At the DFT (r2SCAN) level, Li3Be2Al2F13 (P312) shows a theoretical band-gap energy of 8.57 eV. According to DFT (r2SCAN), RbNbO(AsO4)Cl (P4/nmm) has a ρ of 3.52 g cm⁻³, an energy relative to the most stable decomposition products of 10 meV/atom and a cohesion energy of 4.97 eV atom⁻¹. Experimentally, Sb2O3 (Fd-3m) has a volume of 17.17 Å³/atom (diffraction). According to DFT (r2SCAN), cubic Sb2O3 has a mean atomic volume of 18.0 A^3/atom. At the DFT-PBE level, HfTa2VO6 (P-1) shows a mean atomic volume of 13.6 A^3/atom. According to r²SCAN+rVV10, TlCrSe2 (R3m) (remark: the magnetic order is undecided) has a net spin moment of 0.75 μ_B/atom. According to a test of r²SCAN+U's magnetic order (no splitting calculated), MgMn2SeF4 (P-4m2) has an average altermagnetic splitting ⟨ΔE⟩ from HSE06 of 0.000 eV. According to DFT (r2SCAN), NbSCl (P2_1/m) has a formation energy of -1.41 eV atom⁻¹. According to r²SCAN+rVV10, Ca3ScSb3 (R3c) has a mean atomic volume of 28.1 A^3/atom. According to DFT (r2SCAN), BaLa4PtSi4 (Cmcm) has a mean atomic volume of 26.9 A^3/atom. According to scattering in proportion to the density of states in r²SCAN with spin-orbit coupling, AgPaSe3 (Cmcm) (temperature: 300, doping: 20) has an n-type Seebeck coefficient S (n = 10²⁰ cm⁻³, T = 300 K, scattering rate ∝ DOS) of 116 μV K⁻¹ and a thermoelectric power for 10²⁰ holes/cm³ at 300 K in the DOS scattering model of 44 μV K⁻¹. According to constrained RPA (on PBEsol's bands without spin), LiRuO3 (R-3) has an on-site Coulomb repulsion U in the frontier d bands from constrained RPA of 2.6 eV, an intra-atomic exchange parameter J_cRPA for the frontier d states of 0.25 eV, a cRPA U/W ratio of the frontier d bands of 1.48 and a ratio of the intersite electron-transfer energy cost to the hopping-induced orbital broadening of 1.60. At the r²SCAN+U level, Hg2FeWO6 (P1) shows a ρ of 8.05 g cm⁻³ and an energy relative to the most stable decomposition products of 74 meV/atom. In experiments on AgBiTe2 (P-3m1), the volume is 29.89 Å³/atom (diffraction). At the r²SCAN+rVV10 level, AgBiTe2 (Fd-3m) shows a mean atomic volume of 29.0 A^3/atom. According to DFT (r2SCAN), NaBiTe2 (R-3m) has a mean atomic volume of 33.0 A^3/atom. At the r²SCAN+rVV10 level, KTiNbO5 (Pnma) shows a formation energy of -3.02 eV atom⁻¹. At the DFT (r2SCAN) level, KPbAs (P63/mmc) shows a formation energy of -0.31 eV atom⁻¹. According to DFT (r2SCAN), Ni2Au7P (P6_3/mmc) has a K0 of 146 GPa. Measurements on HgCl (I4/mmm) find a volume of 27.35 Å³/atom (diffraction). At the r²SCAN+rVV10 level, HgCl (P2_1/c) shows a mean atomic volume of 26.1 A^3/atom. Experiment gives Ba2YInTe5 (Cmc21) a band gap of 1.36 eV (powder, diffuse reflectance). According to hybrid DFT (HSE06), Ba2YInTe5 (Cmc2_1) has a theoretical band-gap energy of 1.41 eV. At the r²SCAN+rVV10 level, TlMg2Br6 (P-1) shows a ρ of 4.62 g cm⁻³, an energy relative to the most stable decomposition products of 95 meV/atom and a cohesion energy of 2.94 eV atom⁻¹. Experiment gives Mn2O3 (Ia-3) a volume of 10.43 Å³/atom (diffraction). According to DFT (r2SCAN), Mn2O3 (Immm) has a mean atomic volume of 10.6 A^3/atom. At the hybrid DFT (HSE06) level, TlAg3S2 (R-3m) shows a net spin moment of 0.00 μ_B/atom. At the DFT-PBE level, ZrNiSb (Pnma) shows a ρ of 8.32 g cm⁻³, an energy relative to the most stable decomposition products of 4 meV/atom, a cohesion energy of 5.19 eV atom⁻¹ and a Fermi-level density of states of 0.53 per eV per atom. At the r²SCAN+D4 level, LuBiO2Se (P2_1/m) shows a formation energy of -2.22 eV atom⁻¹.